DFT results

Within LDA, hexagonal NbS [P-6m2, no. 187] ((10-10) biaxial strain, ε = +2%) is found to have a min. optical phonon freq. at Γ (imag. as negative) of 349.2 cm-1.

trigonal YCuSe<sub>2</sub> [P3m1, no. 156] was studied in HSE06 (remark: doubtful: it includes the strain energy of another functional's geometry), where its E<sub>f</sub> equals -1.20 eV/atom.

RuIrNi2Al4 [Pmm2] was studied in AM05, where its V/N equals 12.5 Å3/atom.

trigonal MgSrO<sub>2</sub> [P3<sub>1</sub>21, no. 152] was studied in PBEsol, where its single-crystal elastic constant C13 equals 56.61 GPa, its single-crystal elastic constant C33 equals 141.8 GPa, its single-crystal elastic constant C44 equals 36.33 GPa, its Poisson's ratio (Voigt–Reuss–Hill average) equals 0.315, its longitudinal wave speed c<sub>L</sub> in a polycrystal equals 6.050 km s⁻¹ and its aggregate shear-wave velocity V<sub>S</sub> equals 3.144 km s⁻¹.

Within MS-B86bl, CdZn2HgSe3Te [Cm] (remark: doubtful: it includes the strain energy of another functional's geometry) is found to have an E<sub>f</sub> of -0.43 eV/atom.

Within SevenNet-0 (machine-learned potential), tetragonal AgRbGe<sub>2</sub> [P4/mmm, no. 123] (remark: doubtful: it relaxed to a cell whose proportions differ from the given one's by over 8%) is found to have a V/N of 41.3 Å3/atom.

hexagonal AlB<sub>2</sub> [P6/mmm, no. 191] (uniaxially strained by +1% along [0001]) was studied in MACE-MPA-0 (machine-learned potential), where its strain energy equals 0.716 meV per atom and its σ<sub>uniaxial</sub> (tensile > 0) equals 2.708 GPa.

orthorhombic Ge<sub>2</sub>N<sub>2</sub>O [Cmc2<sub>1</sub>, no. 36] (uniaxially strained by -1% along [010]) was studied in HSE06, where its calculated band-gap energy equals 4.44 eV.

hexagonal PtZrGe [P-6m2, no. 187] was studied in PET-OMat-S (machine-learned potential), where its modulus of rigidity (Hill average) equals 68.67 GPa, its Young's modulus (Voigt–Reuss–Hill average) equals 179.3 GPa, its structural energy difference relative to the F-43m form equals 75.25 meV per atom, its Poisson's ratio (Voigt–Reuss–Hill average) equals 0.305, its longitudinal wave speed c<sub>L</sub> in a polycrystal equals 4.649 km s⁻¹ and its aggregate shear-wave velocity V<sub>S</sub> equals 2.460 km s⁻¹.

Within LDA, tetragonal CuYOTe [P4/nmm, no. 129] is found to have a V/N of 17.3 Å3/atom.

Within PBEsol, orthorhombic AlFe<sub>2</sub>B<sub>2</sub> [Cmmm, no. 65] (remark: doubtful: it relaxed to a cell whose proportions differ from the given one's by over 8%) is found to have a V/N of 8.9 Å3/atom. When it is measured, the volume is 9.28 Å³/atom (diffraction).

trigonal ordered Ga<sub>0.5</sub>Al<sub>0.5</sub>As [P3m1, no. 156] ((0001) biaxial strain, ε = +1.5%) was studied in PBEsol, where its calculated band-gap energy equals 0.53 eV.